Computed values

Task: estimate the SevenNet-0 (machine-learned potential) result for CuMo9Ti2 in #12.
Answer: G_VRH 32.41 GPa, VRH Young's modulus 92.59 GPa, polycrystalline Poisson's ratio ν (Hill average) 0.428, isotropic aggregate V_P 5.331 km s⁻¹, isotropic aggregate V_S 1.885 km s⁻¹ and Debye temperature from elastic constants 255.7 K

Task: estimate the PET-OMat-S (machine-learned potential) result for GaInN2 in #156.
Answer: C44 66.34 GPa

Q: What does PBE give for In5N2Sb3 in #119 (+1.6% biaxial strain in the (001) plane)?
A: The unit cell dimension a is 4.206 angstrom, the c-axis lattice parameter is 30.62 angstrom, the ρ is 5.931 g/cm³, the average distance from each atom to its closest neighbor is 2.517 angstrom, the distance from nitrogen to the closest atom in its first coordination shell is 2.323 angstrom and the maximum first-shell bond length around nitrogen is 2.341 angstrom.

In the lab, unstrained OZn (P63mc) shows a highest zone-centre phonon of 551.7 cm⁻¹ (single crystal, 10 K, inelastic neutron scattering).
Task: estimate the PBE result for zinc blende OZn (+2% biaxial strain in the (111) plane, other dimensions held) (remark: without LO-TO splitting).
Answer: highest phonon wavenumber at q = 0 (without LO–TO splitting) 337 1/cm

Q: What does PBEsol give for Pb4SSe3 in R-3m (+2% uniaxial strain along [11-20])?
A: The atomic volume is 27.9 A^3/atom.

Task: estimate the PBE+D3(BJ) result for ReS2TaTe2 in #156.
Answer: atomic volume 20.9 A^3/atom

Experimentally, unstrained MnCoP (Pnma) has a saturation moment per atom of 1 μB (approximate).
Task: estimate the PBEsol result for MnCoP in Pnma (-1% biaxial strain in the (100) plane).
Answer: net magnetization 0.96 μB/atom

Task: estimate the PBEsol result for BBrN2Sr2 in #166.
Answer: lowest optical phonon frequency at Γ (imaginary shown as negative) 52.61 1/cm, orientationally averaged electronic relative permittivity ε_r,∞ 3.687, orientationally averaged refractive index in the long-wavelength limit 1.920 and n_e − n_o 0.088

Q: What does PBEsol+D3(BJ) give for γ-N5P3 (+2.4% biaxial strain in the (001) plane, other dimensions held) (remark: doubtful)?
A: The directionally averaged hole effective mass (harmonic mean) is 1.111 m0.

Q: What does PBEsol give for BeCd5S3Se3 in #156?
A: The ρ is 5.111 g/cm³, the average distance from each atom to its closest neighbor is 2.456 angstrom, the unit cell dimension a is 4.090 angstrom, the c-axis lattice parameter is 20.27 angstrom and the average distance from the Be site to its 4 nearest neighbors is 2.343 angstrom.

Q: What does PBE+SOC give for AlGa3O6 in #8?
A: The directionally averaged hole effective mass (harmonic mean) is 3.640 m0.

In experiments on unstrained InS (orthorhombic, Pnnm), the band gap is 2.07 eV (4.2 K).
Task: estimate the HSE06 result for InS in #12 (+2% biaxial strain in the (010) plane).
Answer: calculated bandgap 1.29 eV